C44, by material and method

zinc-blende BP (F-43m)
- calculated, r²SCAN: 197 GPa
- calculated, SevenNet-l3i5 (machine-learned potential): 68.56 GPa
- calculated, DFT-LDA: 193.4 GPa
- calculated, GGA-PBEsol: 188.2 GPa
- calculated, BEEF-vdW: 187 GPa
- calculated, HSE06+D3: 209 GPa
- calculated, r2SCANh: 201 GPa
- calculated, HSE: 200 GPa
- measured: 160 GPa (293 K)

hcp Er
- calculated, AM05: 30.1 GPa
- calculated, r²SCAN: 31.3 GPa
- calculated, revTPSS: 30.7 GPa
- calculated, revPBE: 27.8 GPa
- calculated, GGA-PBE: 28.8 GPa
- calculated, GGA-PBEsol: 30 GPa
- calculated, rev-vdW-DF2: 29.3 GPa
- calculated, DFT-LDA: 28.7 GPa
- measured: 27.4 GPa (295 K, measured values compiled by Hearmon)
- measured: 26.45 GPa (hcp, 300 K, adiabatic)
- measured: 27.53 GPa (hcp, 300 K)
- measured: 28.1 GPa (hcp, single crystal, 298 K, adiabatic)

CsCl-type NiAl
- calculated, optB88-vdW: 110 GPa
- calculated, r²SCAN: 135 GPa
- calculated, vdW-DF3-opt2: 118 GPa
- calculated, MS2: 129 GPa
- calculated, r2SCAN+rVV10: 137.6 GPa
- calculated, DFT-LDA: 134.3 GPa
- calculated, HSE: 120 GPa
- calculated, GGA-PBEsol: 128.3 GPa
- measured: 116.8 GPa (single crystal)

Ho2Ti2O7 pyrochlore
- calculated, r²SCAN: 108 GPa
- measured: 97.65 GPa (single crystal, resonant ultrasound spectroscopy)
- measured: 97.7 GPa (at room temperature, by resonant ultrasound spectroscopy, on a single crystal)

YbB12 (Fm-3m)
- calculated, r²SCAN: 245 GPa
- measured: 177.4 GPa (by ultrasonic pulse echo, on a single crystal)

UBe13 (Fm-3c)
- calculated, r²SCAN: 131 GPa
- measured: 134 GPa (298 K, inelastic neutron scattering)

Cr (Im-3m)
- calculated, GGA-PBEsol: 105.2 GPa
- calculated, r²SCAN: 99.33 GPa
- calculated, B3LYP: 89.3 GPa
- calculated, MACE-MPA-0 (machine-learned potential): 107.3 GPa
- calculated, GGA-PBE: 98.77 GPa
- calculated, r2SCAN+rVV10: 110 GPa
- calculated, DFT-LDA: 97.84 GPa
- calculated, HSE: 99.5 GPa
- measured: 99 GPa (bcc, 298 K)

L12 Ni3Ge
- calculated, r²SCAN: 119.8 GPa
- calculated, CHGNet 0.3.0 (machine-learned potential): 46.98 GPa
- calculated, vdW-DF2: 81.32 GPa
- calculated, GGA-PBEsol: 121.2 GPa
- calculated, DFT-LDA: 125.7 GPa
- calculated, HSE: 115.3 GPa
- calculated, HISS: 120.8 GPa
- calculated, GGA-PBE: 105.4 GPa
- measured: 103 GPa (single crystal)